DFT results

With r2SCAN, we obtain for Ni₄Fe (space group Immm) (remark: without LO-TO splitting) a highest Γ-point phonon frequency of 280 1/cm. With MACE-MPA-0 (machine-learned potential), we obtain for SnRhSr (space group P4/nmm) a volume of 27.4 Å³/atom. Calculations on GeSi₂ (space group I4₁/amd) (ε_[100] = +2%, uniaxial) with Tersoff (force field) yield an E_strain of 3.723 meV atom⁻¹ and a tension-positive uniaxial stress of 2.877 GPa. Calculations on CoMnFe₂Sr₂Si₄ (space group C222) with r2SCAN (remark: doubtful: the cell isn't fully relaxed) yield a volume of 17.6 Å³/atom. With r2SCAN, we obtain for SnHf₂ (space group I4/mmm) (constrained to the Ti₂Sn lattice) a ρλ figure of merit for basal-plane transport of 34.24 10⁻¹⁶ Ω m² and a ρ × λ parallel to the c axis of 18.39 10⁻¹⁶ Ω m². With r2SCAN+rVV10, we obtain for CuAcF₆ (space group C2/m) (remark: doubtful) a harmonic average of the effective mass of holes over crystal directions of 2.606 m_e. Calculations on Cu₂NiSr (space group R3m) with N12 (remark: without LO-TO splitting) yield a highest Γ-point phonon frequency of 242 1/cm. With r2SCAN, we obtain for HfMnSb₂ (space group P3̄m1) a D(E) averaged from about 0.4 eV below to about 0.4 eV above E_F of 0.377 states/eV per atom, a spin polarization near the Fermi level of 0.14 % and a maximum site-projected spin moment of 4.148 Bohr magnetons. Calculations on Cu₃BaO₄ (space group Cmmm) (ε_[001] = +3%, uniaxial) with PBEsol (remark: without LO-TO splitting) yield a highest Γ-point phonon frequency of 555 1/cm. Calculations on WC-type NbN ((101̄0)-plane biaxial strain: -3%) with PET-OMat-S (machine-learned potential) yield a volume of 10.6 Å³/atom. Experiment gives unstrained NbN (P-6m2) a volume of 10.44 Å³/atom (diffraction). Calculations on NiMnTaTi (space group F4̄3m) with HSE06 yield a Poisson's ratio from the Hill-averaged bulk and shear moduli of 0.351, a polycrystalline longitudinal sound velocity of 5.454 km/s, a polycrystalline transverse sound velocity of 2.616 km/s and an elastic Debye temperature θ_D of 366.4 K. With PBEsol, we obtain for ordered BeSiAs₀.₅P₁.₅ (space group C2) (remark: doubtful) a mean electronic dielectric constant ε_∞ of 10.05 and a long-wavelength index of refraction (isotropic average) of 3.170. Calculations on ordered CdS₀.₂Se₀.₂Te₀.₆ (space group R3m) (ε_[0001] = +0.8%, uniaxial) with PET-OMAD-S (machine-learned potential) yield a volume of 31.1 Å³/atom. With HSE06, we obtain for GaV₂C (space group P6₃/mmc) (ε_[112̄0] = +2.4%, uniaxial) a lowest optical phonon frequency at Γ (imaginary shown as negative) of 101.1 1/cm. Calculations on LuCuO2 (space group P63/mmc) (-1.5% biaxial strain in the (10-10) plane) with r2SCAN yield a volume of 14.2 Å³/atom. With r2SCAN+rVV10, we obtain for CrCu₂S₄ (space group P4̄2m) ((001)-plane biaxial strain: -1%) a lattice parameter along the a axis of 5.155 Å, a c lattice constant of 5.152 Å, a mass density of 3.728 g cm⁻³, a ⟨d_NN⟩ of 2.157 Å, a shortest bond length from Cr to its first coordination sphere of 2.124 Å and a longest Cr bond length in the first coordination shell of 2.124 Å. With r2SCAN, we obtain for GaAuS₂ (space group R3̄m) a mass density of 6.820 g cm⁻³, a ⟨d_NN⟩ of 2.329 Å, a lattice parameter along the a axis of 3.603 Å, a c lattice constant of 21.49 Å and a mean distance between the gallium site and the 6 closest atoms of 2.449 Å. With HSE06, we obtain for fcc Ir (uniaxial [110] strain of +1.6%, laterally clamped) a computed bandgap of 0.00 eV. Measurements on unstrained Ir (Fm-3m) find a band gap of 0 eV (a metal, no gap). With PET-OMat-S (machine-learned potential), we obtain for Ga2AlIn2As5 (space group R3m) an enthalpy of formation of -0.30 eV per atom. With r2SCAN+rVV10, we obtain for Al₂LuN₃ (space group Imm2) an enthalpy of formation of -1.61 eV per atom. Calculations on AgMg₃Ba₂ (space group R3̄m) with SevenNet-l3i5 (machine-learned potential) yield an incompressibility of 23 GPa. Calculations on SnBr₂ (space group C2/m) (ε_[100] = +0.75%, uniaxial) with LDA yield a computed smallest direct gap of 1.886 eV. Measurements on unstrained SnBr2 (Pnma) find a band gap of 3.4 eV (powder, 300 K, diffuse reflectance). With PET-OMat-S (machine-learned potential), we obtain for InRhZrMg (space group F4̄3m) a volume of 18.9 Å³/atom. With r2SCAN, we obtain for HfAs (space group R3m) a mass density of 10.64 g cm⁻³, a ⟨d_NN⟩ of 2.675 Å, a lattice parameter along the a axis of 3.732 Å, a c lattice constant of 19.68 Å and a mean distance between the hafnium site and the 6 closest atoms of 2.709 Å.